Computed values

PBEsol run on WZ GaAs finished: calculated band gap = 0.43 eV [experimental value: GaAs (sphalerite, F-43m): band gap = 1.42 eV (298 K)]
HSE06 run on tetragonal LaVO4 (space group I4_1/amd) finished: calculated band gap = 4.55 eV [experimental value: LaVO4 (monoclinic monazite, P21/c): band gap = 3.5 eV (powder)]
LDA run on (0 1 0) CdZnSSe surface (space group Pmc2_1), 21.1 Å thick film finished: calculated band gap = 1.24 eV [experimental value: Cd0.5Zn0.5S0.5Se0.5 (wurtzite, P63mc): band gap = 2.45 eV (film, 300 K, optical transmission)]
LDA run on (11-20) Co3Ge2 surface (space group P-6m2), 3.9 Å thick film finished: calculated band gap = 0.00 eV
PBEsol run on FeAs2 (space group Pnnm) finished: calculated band gap = 0.24 eV [experimental value: band gap = 0.22 eV]
HSE06@PBE run on HfSSe (space group P3m1), sheet, 1 layer finished: calculated band gap = 1.54 eV
B3LYP+D4 run on In6AsP2Sb3 (space group P31m), (10-10) surface, 20.1 Å film (remark: doubtful: the step to a band edge, which was taken from another method's bands, may not hold here) finished: calculated band gap = 0.70 eV
PBE run on MgZn4CdO6 (space group C2) finished: calculated band gap = 0.69 eV